Computed values

Crystal; Symmetry; Case; Functional; Remark; Result; observed
SrGe2Si2; P-3m1; -; rSCAN; -; density of states within about 0.2 eV of the Fermi level 0.217 states/eV per atom; -
In4S3Te3; C2/m; +2% biaxial strain in the (100) plane, other dimensions held; LDA; -; density of states within about 0.2 eV of the Fermi level 0.174 states/eV per atom; -
HfTaO4; P-4m2; -; GGA-PBE; -; density of states within about 0.2 eV of the Fermi level 0.681 states/eV per atom; -
IrMoTi2; Fm-3m; -; GGA-PBEsol; -; "density of states within about 0.2 eV of the Fermi level 0.792 states/eV per atom; mean Fermi velocity 4.012 10⁵ m/s"; -
MnFePt2Ni4; C2/m; +2.25% uniaxial strain along [001], other dimensions held; GGA-PBEsol; -; "density of states within about 0.2 eV of the Fermi level 0.740 states/eV per atom; spin polarisation near the Fermi level -40.95 %; largest spin moment on one atom 3.440 μB"; -
Mo2P; I41/amd; -; GGA-PBE; -; density of states within about 0.2 eV of the Fermi level 1.359 states/eV per atom; -
hcp Rb; -; -; GGA-PBE; -; density of states within about 0.2 eV of the Fermi level 0.909 states/eV per atom; -
NiCoIrSi6; I4mm; +3% biaxial strain in the (001) plane, other dimensions held; r²SCAN; -; density of states within about 0.2 eV of the Fermi level 0.285 states/eV per atom; -
ZrNbN2; P4/mmm; on the lattice of HfZrN2; rev-vdW-DF2; doubtful: the k-mesh, or the interpolation on it, may be too coarse; "density of states within about 0.2 eV of the Fermi level 0.476 states/eV per atom; mean Fermi velocity 7.790 10⁵ m/s"; -
Ni3PtCo3Fe; P4mm; +2% uniaxial strain along [001]; PW91; -; "density of states within about 0.2 eV of the Fermi level 1.045 states/eV per atom; spin polarisation near the Fermi level -65.42 %; largest spin moment on one atom 2.772 μB"; -
CuNiCoMo; I-4m2; -; GGA-PBE; -; "density of states within about 0.2 eV of the Fermi level 0.819 states/eV per atom; mean Fermi velocity 2.733 10⁵ m/s"; -
GeSi3C4; R3m; at 5 GPa; GGA-PBEsol; doubtful: the k-mesh, or the interpolation on it, may be too coarse; density of states within about 0.2 eV of the Fermi level 0.090 states/eV per atom; -
fluorite-type CoSi2; -; -1.2% uniaxial strain along [111]; GGA-PBE; -; "density of states within about 0.2 eV of the Fermi level 0.337 states/eV per atom; mean Fermi velocity 7.540 10⁵ m/s"; -
anti-CdI2-type Ag2F; -; -; GGA-PBE; -; "density of states within about 0.2 eV of the Fermi level 0.127 states/eV per atom; shear modulus (Hill average) 17.59 GPa; Young's modulus (Hill average) 49.15 GPa; elastic constant C11 92.97 GPa; elastic constant C12 56.25 GPa; elastic constant C13 70.68 GPa"; -
Ni; -; -; GGA-PBE; -; "density of states within about 0.2 eV of the Fermi level 1.703 states/eV per atom; mean Fermi velocity 2.821 10⁵ m/s; spin polarisation near the Fermi level -79.53 %; largest spin moment on one atom 0.613 μB"; ordered moment = 0.62 μB (for Ni, neutron scattering)
FeNiTe2; P-3m1; -4.5% biaxial strain in the (10-10) plane, other dimensions held; LDA; -; "density of states within about 0.2 eV of the Fermi level 0.828 states/eV per atom; mean Fermi velocity 3.337 10⁵ m/s; energy relative to the unstrained cell 72.27 meV/atom; mean in-plane stress, positive in tension -17.23 GPa"; -
CrNiF4; Cmmm; -; LAK; not the ground state; "density of states within about 0.2 eV of the Fermi level 0.757 states/eV per atom; spin polarisation near the Fermi level -72.28 %; largest spin moment on one atom 2.286 μB"; -
Al2CuPt; Cm; -; LAK; -; "density of states within about 0.2 eV of the Fermi level 0.239 states/eV per atom; mean Fermi velocity 8.234 10⁵ m/s"; -
LaB6; Pm-3m; -; rev-vdW-DF2; -; density of states within about 0.2 eV of the Fermi level 0.135 states/eV per atom; -
RuFe7; Im-3m; -; LDA; -; "density of states within about 0.2 eV of the Fermi level 1.153 states/eV per atom; spin polarisation near the Fermi level 37.75 %; largest spin moment on one atom 2.181 μB"; -
Co; Fd-3m; -; RPBE; -; "density of states within about 0.2 eV of the Fermi level 1.103 states/eV per atom; spin polarisation near the Fermi level -73.79 %; largest spin moment on one atom 1.899 μB"; Co (P63/mmc): ordered moment = 1.72 μB (for Co, 0 K, neutron diffraction)
WTaS4; -; 2D sheet; LDA; -; density of states within about 0.2 eV of the Fermi level 0.419 states/eV per atom; -
Al2Cu; I4/mmm; +1.2% biaxial strain in the (001) plane; AM05; -; "density of states within about 0.2 eV of the Fermi level 0.362 states/eV per atom; mean Fermi velocity 11.12 10⁵ m/s"; -
SnAu2Ag; R3m; -; GGA-PBEsol; -; density of states within about 0.2 eV of the Fermi level 0.238 states/eV per atom; -